{"formula": "TiNbMnRu", "sg": "F-43m", "case": "(110) surface, 4.3 Å film", "xc": "PBEsol+SOC", "total magnetic moment per atom [μB per atom]": 0.6}
{"formula": "rhombohedral Pt₃Ni₄", "sg": "R3m", "xc": "WC", "total magnetic moment per atom [μB per atom]": 0.5}
{"formula": "cubic manganese fluorotitanate (MnTiF₆)", "sg": "Fm3̄m", "case": "(001) surface plane, 7.9 Å slab", "xc": "DFT-r2SCAN", "total magnetic moment per atom [μB per atom]": 0.6}
{"formula": "Fe₂Ge", "case": "thin (110)-oriented layer, ~11 Å thick, outermost Fe replaced by Co", "xc": "HISS", "total magnetic moment per atom [μB per atom]": 1.6}
{"formula": "tetragonal CaMn₄Ge₆", "sg": "I4̄2m", "xc": "DFT-r2SCAN", "total magnetic moment per atom [μB per atom]": 0.8}
{"formula": "RhPdNiAl", "sg": "F-43m", "xc": "HSE12s", "remark": "doubtful: the run may have ended in a false, metastable or unconverged electronic or spin state", "total magnetic moment per atom [μB per atom]": 0.4}
{"formula": "tetragonal Pt₄Ni₃Sn", "sg": "I4/mmm", "case": "(100) surface plane, 5.8 Å slab", "xc": "DFT-PBEsol", "remark": "doubtful", "total magnetic moment per atom [μB per atom]": 0.2}
{"formula": "Co₃AuSn₂", "case": "thin (101̄0)-oriented layer, roughly 11 angstroms thick, using the ordered phase's crystallographic axes", "xc": "DFT-HSE06", "total magnetic moment per atom [μB per atom]": 0.9}
{"formula": "trigonal Co₂BiO₆", "sg": "P3̄1m", "xc": "r²SCAN+rVV10", "total magnetic moment per atom [μB per atom]": 0.2}
{"formula": "L12-ordered Fe₃Pt", "case": "(311) surface plane, 5.5 Å slab", "xc": "DFT-HSE06", "total magnetic moment per atom [μB per atom]": 2.6}
{"formula": "Fe2Co3Pd3", "sg": "P3m1", "xc": "DFT-r2SCAN", "total magnetic moment per atom [μB per atom]": 1.6}
{"formula": "monoclinic Zr₃Cr₂N₅", "sg": "C2/m", "case": "(100) surface plane, 4.4 Å slab", "xc": "DFT-r2SCAN", "remark": "doubtful: the cell isn't fully relaxed", "total magnetic moment per atom [μB per atom]": 0.8}
{"formula": "α-Sr2VO4", "sg": "I4/mmm", "xc": "DFT-PBEsol", "total magnetic moment per atom [μB per atom]": 0.1}
{"formula": "orthorhombic TaFeSi", "sg": "Pnma", "case": "(100) surface plane, 6.1 Å slab", "xc": "r²SCAN+rVV10", "total magnetic moment per atom [μB per atom]": 0.8}
{"formula": "tetragonal Cs₂ReFBr₅", "sg": "I4mm", "case": "(100) surface plane, 3.7 Å slab", "xc": "DFT-HSE06", "remark": "not the ground state", "total magnetic moment per atom [μB per atom]": 0.3}
{"formula": "cubic MnFeAl₂", "sg": "Fm3̄m", "xc": "rev-vdW-DF2+SOC", "total magnetic moment per atom [μB per atom]": 0.6, "expt.": "MnFeAl2 (alloy, Pm-3m): saturation moment per atom 0.4725 μB (5 K, vibrating sample magnetometry)"}
{"formula": "Mn3SnN", "sg": "Cmcm", "xc": "DFT-r2SCAN", "remark": "doubtful: it relaxed to a cell whose proportions differ from the given one's by over 8%", "total magnetic moment per atom [μB per atom]": 2.1, "expt.": "Mn3SnN (perovskite, Pm-3m): saturation moment per atom 0.396 μB (ferromagnetic, per Mn atom)"}
{"formula": "RhCo", "sg": "P-3m1", "case": "(10-10) surface, 6.8 Å film", "xc": "DFT-PBEsol", "total magnetic moment per atom [μB per atom]": 0.9}
{"formula": "orthorhombic Ti₂VO₄", "sg": "Fdd2", "case": "(100) surface plane, 7.1 Å slab", "xc": "DFT-r2SCAN", "remark": "doubtful", "total magnetic moment per atom [μB per atom]": 0.3}
{"formula": "tetragonal TiVO₄", "sg": "I4₁md", "xc": "rSCAN", "total magnetic moment per atom [μB per atom]": 0.2}
{"formula": "hexagonal CoNi", "sg": "P6̄m2", "case": "(112̄0) surface plane, 3.7 Å slab", "xc": "BEEF-vdW", "total magnetic moment per atom [μB per atom]": 1.3}
{"formula": "FeCo2Pt3Ni2", "sg": "P4mm", "xc": "DFT-r2SCAN", "total magnetic moment per atom [μB per atom]": 1.2}
{"formula": "orthorhombic YRuO₃", "sg": "Pnma", "case": "(001) surface plane, 10.2 Å slab", "xc": "HSEsol", "remark": "doubtful: a missing or small moment may come from starting with too little spin, or none", "total magnetic moment per atom [μB per atom]": 0.2}
{"formula": "tetragonal U₂PtC₂", "sg": "I4/mmm", "xc": "DFT-HSE06", "total magnetic moment per atom [μB per atom]": 0.7}